Computed values

Crystal	Symmetry	System	Method	Remark	Result	observed
GaIn6P7	R3m, no. 160	lattice fixed to that of In6GaAs7	DFT (PBE)	doubtful: the gap is so narrow that the bands may be crossed or inverted	calculated smallest direct gap 0.036 eV	-
GaGeSbSe4	I-4m2, no. 119	-	CHGNet 0.3.0 (machine-learned potential)	-	volume 25 Å³ per atom	-
alpha-MgO4S	-	-1.5% [010] uniaxial strain	DFT-LDA	-	mean electron mass 0.50 electron masses	-
NTi	-	-	DFT (PBE)	-	volume 10 Å³ per atom	volume 9.49 Å³/atom (diffraction)
ClCsFRb	P4mm, no. 99	+1.5% [110] uniaxial strain	HSE06@PBE	-	calculated band gap 6.2 eV	-
InNb6Pb	Pm-3, no. 200	biaxial ε∥ = -1.5%, (001) plane	PET-OMAD-S (machine-learned potential)	-	energy relative to the unstrained cell 6.071 meV/atom; mean in-plane stress, positive in tension -3.603 GPa	-
LuPtSn	P-62m	+1% biaxial strain in the (0001) plane	DFT (PBE)	-	volume 21 Å³ per atom	-
CdPbS2	P4/mmm, no. 123	-	MACE-MPA-0 (machine-learned potential)	-	volume 24 Å³ per atom	-
Ge3In4O14Si	R-3m, no. 166	-	DFT (PBE)	doubtful	hole mass (harmonic mean over directions) 3.924 m_e	-
PtS4Zr	P2/m, no. 10	-3% biaxial strain parallel to (100), zero out-of-plane strain	PET-MAD-S 1.6+D3(BJ) (machine-learned potential)	-	energy relative to the unstrained cell 17.91 meV/atom; mean in-plane stress, positive in tension -4.951 GPa	-
ordered ZrS0.5Se1.5	P3m1, no. 156	-	GFN1-xTB (tight binding)	doubtful: it relaxed to a cell whose proportions differ from the given one's by over 8%	elastic constant C33 68.82 GPa; elastic constant C44 2.77 GPa; Poisson's ratio (Hill average) 0.378	-
HfNi2O6Ti	R3, no. 146	-	PBEsol+U	-	largest spin moment on one atom 1.798 μB	-
Ag3Ni3Sn2	Pm, no. 6	-	PET-OMat-S (machine-learned potential)	-	volume 16 Å³ per atom	-
HfO9Sr3Ti2	P4/mmm, no. 123	under an applied pressure of 8 GPa	DFT (PBE)	-	volume 12 Å³ per atom	-
SrPbZrTiO6	F-43m	-	SCAN	doubtful: it includes the strain energy of another functional's geometry	energy of formation -3.1 eV per atom	-
ordered Sn0.5Si0.5O2	Cmmm, no. 65	biaxial ε∥ = -0.5%, (001) plane	GW (G₀W₀@PBE)	-	calculated smallest direct gap 4.239 eV	-